DFT results

[r2SCAN] Sc₂TaC₃ (Immm, #71): bulk modulus B = 214 GPa
[r2SCAN] CaPtGa (Pnma, #62): bulk modulus B = 92 GPa
[PBEsol] D8m Mo₅Si₃: bulk modulus B = 249 GPa [experiment: bulk modulus 242 GPa (single crystal, average of single-crystal elastic constants)]
[r2SCAN] LuBi₃O₆ (P2/c, #13): bulk modulus B = 65 GPa
[r2SCAN+rVV10] In4SnTe4 (I-4): bulk modulus B = 27 GPa
[r2SCAN+U+rVV10] TlPbMn₂SeBr₅ (P2₁/m, #11): bulk modulus B = 27 GPa
[PBEsol] HfTiAlN (P63mc): bulk modulus B = 162 GPa
[PBEsol] Sc₄O₃ (Cmmm, #65): bulk modulus B = 154 GPa
[r2SCAN+rVV10] BaLaInSe4 (P21): bulk modulus B = 36 GPa
[r2SCAN] Sr5Nb4O15 (P321): bulk modulus B = 132 GPa
[r2SCAN+U] Mn2PdO6 (P-31m): bulk modulus B = 224 GPa
[r2SCAN+rVV10] GaAl7Te12 (Pm): bulk modulus B = 29 GPa
[r2SCAN] Sc₂ZnC₂ (I4/mmm, #139): bulk modulus B = 127 GPa
[r2SCAN] La₂Pd₃Si₅ (Ibam, #72): bulk modulus B = 126 GPa
[r2SCAN] Al2WN4 (I-42d): bulk modulus B = 191 GPa
[r2SCAN] BeGa2GeN4 (I-4): bulk modulus B = 202 GPa